r2SCAN gives the Y₂C (001) surface [Fd3̄m, cubic] (7.7 Å thick) a vacuum work function of 2.77 eV. Experiment gives Y2C (R-3m) a work function of 2.9 eV (polycrystal, photoelectron spectroscopy).
HSE06 predicts that Ga₅Sb₂AsSe₃ [Pmm2, orthorhombic] has an avg. distance from Sb to its 4 NNs of 2.620 Å.
EAM (force field) predicts that TaNiAl6 [C2] has a volume per atom of 16.0 Å^3/atom.
HSE06 predicts that the neutral As vacancy (VAs) in ordered InP₀.₇₅As₀.₂₅ [I2₁2₁2₁, orthorhombic] (32-atom simulation cell) has a calculated largest gap near E_F of 0.327 eV and a calculated HOMO-LUMO gap of 0.000 eV.
BLYP predicts that CsK₂Sb [Fm3̄m, cubic] has a calculated largest gap near E_F of 1.017 eV and a calculated HOMO-LUMO gap of 1.017 eV. In experiments on it, the band gap is 1.0 eV (cubic, p-type photocathode).
r2SCAN+SOC gives a neutral Cu-on-Au antisite defect (CuAu) (11-fold site) in Au₄AgCu₂ [Pbam, orthorhombic] (28-atom simulation cell) an average DOS within approximately ±0.4 eV of the Fermi level of 0.306 states/eV per atom.
r2SCAN gives Hg at the Cu position (HgCu) in stannite-type Cu₂CdSnTe₄ (1/8 substitution) an a-axis lattice constant of 6.315 Å, a unit cell dimension c of 12.49 Å, a mean distance between the dopant and its 4 nearest neighbours of 2.835 Å and a change in average atomic volume of 2.913 %.
HSE06+D3 predicts that a sheet of BiSBr [P21/m] (1 layer) has a calculated minimum vertical band gap of 2.973 eV. As measured, BiSBr (Pnma) has a smallest direct gap of 2.03 eV (film, photothermal deflection spectroscopy).
PBEsol predicts that the (100) surface of PuOF [P4/nmm] (9.8 Å film) has a surface formation energy of 0.91 J/m^2.
HSE06 gives V9Mo2 [C2/m] an average DOS within approximately ±0.4 eV of the Fermi level of 1.036 states/eV per atom.
HSE06 predicts that the ZrCr₂Al₄ (101) surface [I4/mmm, tetragonal] (11.8 Å thick) has a vacuum work function of 4.48 eV.
vdW-DF predicts that the CrFeCoGa (110) surface [F4̄3m, cubic] (6.0 Å thick) (remark: doubtful: it includes the strain energy of another functional's geometry) has a surface formation energy of 1.80 J/m^2.